DFT results

crystal, symmetry, theory, result, observed
rhombohedral Al₂LuLaO₆, R32, DFT-HSE06, calculated least direct gap 6.63 eV, -
orthorhombic CuLiS, Pnma, DFT-HSE06, calculated least direct gap 2.05 eV, -
cubic IrLiCs₂F₆, Fm-3m, DFT-HSE06, calculated least direct gap 4.41 eV, -
tetragonal BeCu₂SiTe₄, I-42m, DFT-HSE06, calculated least direct gap 1.05 eV, -
cubic RuSeS, P2₁3, DFT-HSE06, calculated least direct gap 1.71 eV, -
rhombohedral GdBrF, R3m, r2SCAN+rVV10, calculated least direct gap 2.04 eV, -
monoclinic KN₃ (potassium azide), C2/m, DFT-r2SCAN, calculated least direct gap 4.47 eV, -
orthorhombic SnTl₃F₅, Cmcm, DFT-HSE06, calculated least direct gap 3.59 eV, -
rhombohedral OsRbF₆, R-3, DFT-r2SCAN, calculated least direct gap 2.28 eV, -
tetragonal MgBaSiS₄, P-42m, DFT-HSE06, calculated least direct gap 4.50 eV, -
orthorhombic BaZnOS (barium zinc oxysulfide), Cmcm, DFT-HSE06, calculated least direct gap 3.65 eV; density 5.32 g/cm³; energy above competing phases 2 meV/atom, -
stannite HgCu₂SiTe₄, I-42m, HSEsol, calculated least direct gap 0.90 eV; density 6.61 g/cm³; energy above competing phases -20 meV/atom, "density 6.551 g/cm³ (stannite, 300 K, X-ray)"
orthorhombic ScSr₂LiSi₂, Pmc2₁, DFT-HSE06, calculated least direct gap 1.11 eV, -
cubic RhSbSe, P2₁3, DFT-HSE06, calculated least direct gap 1.55 eV, -
chalcopyrite magnesium silicon phosphide, I-42d, DFT-HSE06, calculated least direct gap 2.00 eV, "band gap 2.34 eV (chalcopyrite, UV-vis-NIR transmittance)"
rhombohedral LaBC₂N₂, R-3m, DFT-r2SCAN, calculated least direct gap 0.92 eV, -
rhombohedral Fe₂BiKO₅, R3, r2SCAN+U, calculated least direct gap 2.31 eV, "Fe2BiKO5 (orthorhombic, brownmillerite family, Pna21): band gap 1.59 eV (direct)"
trigonal CrMnLiF₆, P312, DFT-r2SCAN, calculated least direct gap 3.52 eV, -
cubic PbMgCa, F-43m, DFT-HSE06, calculated least direct gap 0.98 eV, -
Rb2NaRhBr6, P-3m1, DFT-HSE06, calculated least direct gap 3.00 eV, -
rhombohedral Gd₄Ba₃O₉, R3, DFT-r2SCAN, calculated least direct gap 3.50 eV, -
LiBF4, I-4, PBE0, calculated least direct gap 11.03 eV; density 1.62 g/cm³; energy above competing phases -93 meV/atom, LiBF4 (orthorhombic): density 1.967 g/cm³
CdAsO2Cl, P1, HSE06+D3, calculated least direct gap 4.68 eV; density 4.79 g/cm³; energy above competing phases 7 meV/atom, -
triclinic Ta₃Lu₅O₆N₆, P1, DFT-HSE06, calculated least direct gap 3.84 eV; density 10.01 g/cm³, -
tetragonal Sn₂Ni₂VSc, P-4m2, DFT-r2SCAN, calculated least direct gap 0.94 eV, -
tetragonal CaN₂ (calcium diazenide), I4/mmm, DFT-HSE06, calculated least direct gap 1.58 eV, -
rhombohedral Li₄O₃, R-3m, DFT-HSE06, calculated least direct gap 5.26 eV, -
orthorhombic ordered Hg₀.₅Cd₀.₅Te, Cmmm, DFT-HSE06, calculated least direct gap 0.81 eV, -
triclinic VMnO₃, P1, DFT-HSE06, calculated least direct gap 2.11 eV; density 4.97 g/cm³, -
cubic IrSnBr, P2₁3, DFT-HSE06, calculated least direct gap 1.97 eV, -
hexagonal NaGeP, P6₃mc, DFT-HSE06, calculated least direct gap 1.96 eV, -
orthorhombic Al₂BaB₂O₇, Pmn2₁, DFT-HSE06, calculated least direct gap 6.89 eV; density 4.08 g/cm³; energy above competing phases 33 meV/atom, Al2BaB2O7 (R32): optical gap 6.19 eV